Simulation summary

- Ba2TiMnO6 in No. 225: PBEsol+U (remark: not the ground state) largest on-site spin moment 2.644 μB
- (001)-oriented pyrite-type HAlO2 surface, slab thickness = 4.8 Å: GGA-PBEsol conduction band minimum below the vacuum level 2.49 eV
- HfTiV2O8 in No. 35: GGA-PBEsol unit cell dimension a 6.484 Å, length of lattice vector b 6.546 Å, c 5.942 Å
- SnPtS2Se2 in Pm: PET-OMat-S+D3(BJ) (machine-learned potential) isotropic shear modulus μ (Hill approximation) 29.96 GPa, Young's modulus (Voigt–Reuss–Hill average) 75.41 GPa, Poisson's ratio (Voigt–Reuss–Hill average) 0.258
- (110)-oriented zinc-blende SiGe surface in No. 216, H-terminated 4.0 Å slab: HSE06@PBE ionization energy 5.45 eV
- Ru2GeSi in No. 4: GGA-PBEsol θ_D^el 455.4 K
- (11-20)-oriented La2YLuO6 surface in No. 156, slab thickness = 3.8 Å: MACE-MPA-0 (machine-learned potential) specific surface energy 0.98 J m-2
- TaMoSe2Te2 in P-6m2, neutral Te interstitial, 24-atom cell: r2SCAN+rVV10 (remark: doubtful: the cells may differ in a second way, such as a distortion that only some of them made, so their differences needn't come from the stated change) electronic DOS in a window of about ±0.4 eV centered on the Fermi energy 0.344 states/eV per atom
- Sc2GaAlO6 in No. 146, neutral O vacancy (site 2 of 2), calculated in a cell of 40 atoms: GGA-PBE calculated widest DOS gap near the Fermi level E_F 2.161 eV, calculated HOMO-LUMO gap 2.161 eV
- Mg4Si3GeN8 in No. 1: GGA-PBEsol (remark: doubtful: it includes the strain energy of another functional's geometry) mixing energy relative to MgGeN2 and MgSiN2 in the Pna21 structure 3.532 meV/atom
- zinc-blende CuCl in F-43m: PET-MAD-S 1.6 (machine-learned potential) average volume per atom 19.1 Å3/atom [lab value: volume = 19.90 Å³/atom (diffraction)]
- FeCo3 in No. 15: MACE-MPA-0 (machine-learned potential) isotropic shear modulus μ (Hill approximation) 55.40 GPa, Young's modulus (Voigt–Reuss–Hill average) 149.0 GPa
- LiZn3 in No. 194, Ag on the Zn site, x_Ag = 8.33%: LDA (remark: doubtful: the k-mesh, or the interpolation on it, may be too coarse) electronic DOS in a window of about ±0.4 eV centered on the Fermi energy 0.250 states/eV per atom
- ZrGeTe4 in No. 36, neutral Ge on the Zr site, 36 atoms per supercell, pure elements as reference: PW91 (remark: doubtful: it includes the strain energy of another functional's geometry) E_f 3.62 eV
- In4Se3S in No. 6: r2SCAN+D4 average volume per atom 29.0 Å3/atom
- VReB4 in No. 187, neutral Re vacancy, 24 atoms per supercell, pure elements as reference: MACE-MPA-0 (machine-learned potential) E_f 3.90 eV